First-principles data

Stillinger-Weber (force field) predicts that Cd$_{3}$Zn$_{3}$S$_{2}$Se$_{4}$ (P3m1) (-0.8% uniaxial strain along [1-100]) (remark: without LO-TO splitting) has a highest optical phonon frequency at Γ of 422 1/cm.

MACE-MPA-0 (machine-learned potential) predicts that Pb3ZnSeTe3 (Pm) (on the lattice of Hg3ZnSeTe3) (remark: without LO-TO splitting) has a highest optical phonon frequency at Γ of 183 1/cm.

DFT-PBEsol predicts that YNi2Ge (R-3m) (remark: without LO-TO splitting) has a highest optical phonon frequency at Γ of 274 1/cm.

r²SCAN+D3(BJ) predicts that Hf₂SSeTe₂ (#6) (remark: without LO-TO splitting) has a highest optical phonon frequency at Γ of 276 1/cm.

DFT (LDA) predicts that Ga$_{3}$In$_{2}$Bi$_{5}$ (I$\bar{4}$m2) (remark: without LO-TO splitting) has a highest optical phonon frequency at Γ of 190 1/cm.

DFT-PBEsol gives NiSi (P4/nmm) (remark: without LO-TO splitting) a highest optical phonon frequency at Γ of 417 1/cm. As measured, NiSi (Pnma) has a highest zone-centre phonon of 398 cm⁻¹ (film, Raman scattering at room temperature).

DFT-HSE06 predicts that SrTaN$_{2}$ (R$\bar{3}$m) (on the lattice of CaTaN2) (remark: without LO-TO splitting) has a highest optical phonon frequency at Γ of 682 1/cm.

DFT-HSE06 predicts that LiSr$_{2}$AgO$_{4}$ (P4/mmm) (-3% uniaxial strain along [001]) (remark: without LO-TO splitting) has a highest optical phonon frequency at Γ of 596 1/cm.

DFT-PBEsol gives Na$_{3}$Nb$_{2}$BiO$_{9}$ (P$\bar{3}$m1) (remark: without LO-TO splitting) a highest optical phonon frequency at Γ of 889 1/cm.

DFT (LDA) gives Sr$_{2}$AuAs (Fm$\bar{3}$m) (remark: without LO-TO splitting) a highest optical phonon frequency at Γ of 132 1/cm.

DFT-HSE06 predicts that Nb$_{2}$CSb (P6$_{3}$/mmc) (on the lattice of Hf2CSb) (remark: without LO-TO splitting) has a highest optical phonon frequency at Γ of 568 1/cm.

SOGGA11 gives Rb2AuCuSe2 (C2/m) (on the lattice of Rb2AuCuTe2) (remark: without LO-TO splitting) a highest optical phonon frequency at Γ of 282 1/cm.

PET-OMat-S (machine-learned potential) gives In$_{2}$Ga$_{2}$AlAs$_{5}$ (R3m) (remark: without LO-TO splitting) a highest optical phonon frequency at Γ of 348 1/cm.

HISS gives NaAlSe$_{2}$ (C2/c) (-0.8% biaxial strain in the (001) plane) (remark: without LO-TO splitting) a highest optical phonon frequency at Γ of 437 1/cm.

MACE-MPA-0+D3(BJ) (machine-learned potential) predicts that orthorhombic CuGeO$_{3}$ (-0.5% biaxial strain in the (001) plane) (remark: not the ground state; without LO-TO splitting) has a highest optical phonon frequency at Γ of 707 1/cm. As measured, unstrained CuGeO3 (orthorhombic, non-dimerized, Pmma) has a highest zone-centre phonon of 890.9 cm⁻¹ (single crystal, inelastic neutron scattering).

rVV10 predicts that GeAsSe (Pnna) (remark: without LO-TO splitting) has a highest optical phonon frequency at Γ of 295 1/cm.